Within a hybrid's calculation of manganese's light (HSE06 ΔSCF on r2SCAN+U's structure, scaled to measurement), ZnSCl2 in C2, No. 5 (ion: Mn2+) is found to have an Eem(Mn²⁺) of 2.35 eV.
LiAu14Zn10In3 in P63/mmc, No. 194 was studied in r²SCAN, where its V/N equals 17.0 Å³ per atom.
The Se vacancy (VSe) in AsPSe3 in P21/c, No. 14 was studied in the study of a defect in HSE06 (with r2SCAN+rVV10's lattice and size correction), where its donor level below the CBM (HSE06) equals 2.13 eV, its defect acceptor charge transition level (CTL) relative to EV from the HSE06 hybrid functional equals 1.88 eV and its HSE06-calculated depth of the deepest anion vacancy defect level, measured from the nearer of the VBM and CBM equals 0.49 eV.
Within HSE, NaB9As2P8 in C222, No. 21 is found to have a calculated smallest valence-to-conduction band separation at the same k-point of 1.74 eV.
Hf3Co4Be7Si in Fm-3m was studied in r²SCAN, where its B0 equals 159 GPa.
Within r²SCAN, Li4BaZn in P-6m2 is found to have a volumetric mass density of 2.47 g/cc, an energy above the convex hull of competing phases of 21 meV/atom, a cohesive energy Ec of 1.69 eV/atom and a D(EF) of 0.60 per eV per atom.
Ca2Zr3Ge4 in P41212 was studied in GGA-PBEsol, where its net magnetic moment μ equals 0.00 μ_B/atom.
BaYScTe4 in Pnma, No. 62 was studied in r²SCAN, where its V/N equals 34.2 Å³ per atom.
Within r2SCAN+rVV10, AsS3 in I213, No. 199 is found to have a smallest vertical gap to the next band up among states near the conduction band edge of 0.29 eV, a lightest principal electron mass of 2.08 mₑ, a heaviest principal electron mass of 2.08 mₑ, an absolute CBM offset between spin channels of 0.00 eV, a CB to CB+1 separation ΔE at the CBM k-point of 0.44 eV and a minimum energy spacing between the highest and second-highest valence bands near the band edge of 0.00 eV.
MgGa2GeP4 in Pc was studied in r²SCAN, where its B0 equals 78 GPa.
In the lab, InS (Pnnm) shows a volume of 23.29 Å³/atom (diffraction). Within r2SCAN+rVV10, InS in P63/mmc, No. 194 is found to have a V/N of 26.4 Å³ per atom.
Within r²SCAN, NaTaS2 in P63/mmc is found to have a B0 of 76 GPa.
LuZnBe(PO4)F4 in Pmma, No. 51 was studied in r²SCAN, where its formation energy from the elements equals -3.12 eV/atom.
Within r²SCAN, Ru15Zn2Al in C2/m is found to have a volumetric mass density of 11.36 g/cc, an energy above the convex hull of competing phases of 81 meV/atom, a cohesive energy Ec of 5.63 eV/atom and a D(EF) of 0.69 per eV per atom.
CsZn4Ga5Se12 in P1 was studied in r2SCAN+rVV10, where its formation energy from the elements equals -0.86 eV/atom.
the Al3CrO6(01-12) surface in R3, No. 146 was studied in r²SCAN, where its surface energy per unit area equals 1.84 J/m^2.
Within r2SCAN+rVV10, Ca4SiTe2 in I-42d, No. 122 is found to have a formation energy from the elements of -1.29 eV/atom.
Ti6Al4N3 in R-3m, No. 166 was studied in r²SCAN, where its V/N equals 13.4 Å³ per atom.
Within RPA on RPBE's orbitals, for r2SCAN's lowest face, LiBC in P63/mmc is found to have a surface energy γ (RPA) of 1.46 J/m^2.
Ta4C3 in Pm-3m, No. 221 was studied in r²SCAN, where its formation energy from the elements equals -0.54 eV/atom.
Measurements on FePd (disordered fcc, Fm-3m) find a saturation moment per atom of 1.5 μB (298 K, atomically disordered). Within r²SCAN, FePd in P2/m is found to have a net magnetic moment μ of 1.70 μ_B/atom.
Within r²SCAN, ScZr3N3 in Pm-3m, No. 221 is found to have a volumetric mass density of 6.31 g/cc, an energy above the convex hull of competing phases of 104 meV/atom, a cohesive energy Ec of 6.76 eV/atom and a D(EF) of 0.63 per eV per atom.
ZrRe12Tc12Ge4 in I-43m, No. 217 was studied in r²SCAN, where its formation energy from the elements equals -0.01 eV/atom.
Within r2SCAN+rVV10, Na2Y2Hg3 in P4mm, No. 99 is found to have a shear modulus G of 16 GPa and an E-modulus of 41 GPa.
La2Sc3RuSn2 in P4/mmm, No. 123 was studied in r²SCAN, where its volumetric mass density equals 5.90 g/cc, its energy above the convex hull of competing phases equals -35 meV/atom, its cohesive energy Ec equals 4.87 eV/atom and its D(EF) equals 0.43 per eV per atom.
Within r²SCAN, the HfTa2Co2CuInSn2(0001) surface in P3m1, No. 156 (without spin polarization) (remark: may be polar) is found to have a surface energy per unit area of 1.85 J/m^2.
FeCoGaGe in F-43m was studied in r²SCAN, where its net magnetic moment μ equals 0.00 μ_B/atom.
Within HSE, GeSiS3 in P21/c, No. 14 is found to have a calculated smallest valence-to-conduction band separation at the same k-point of 2.89 eV and a bandgap calculated with spin–orbit coupling (SOC) of 2.88 eV.
Within r2SCAN+rVV10, Ga3MoTe5 in P312, No. 149 is found to have a formation energy from the elements of -0.37 eV/atom.
Within r2SCAN+rVV10, K2NaYF6 in P21/c, No. 14 is found to have a shear modulus G of 19 GPa and an E-modulus of 49 GPa.
Ga2Mo3O12 in P21/c, No. 14 was studied in r2SCAN+U, where its V/N equals 15.6 Å³ per atom.
Within r²SCAN, the Li18Cd11Sn9AsHS39(-111) surface in P1, No. 1 is found to have a surface energy per unit area of 0.27 J/m^2.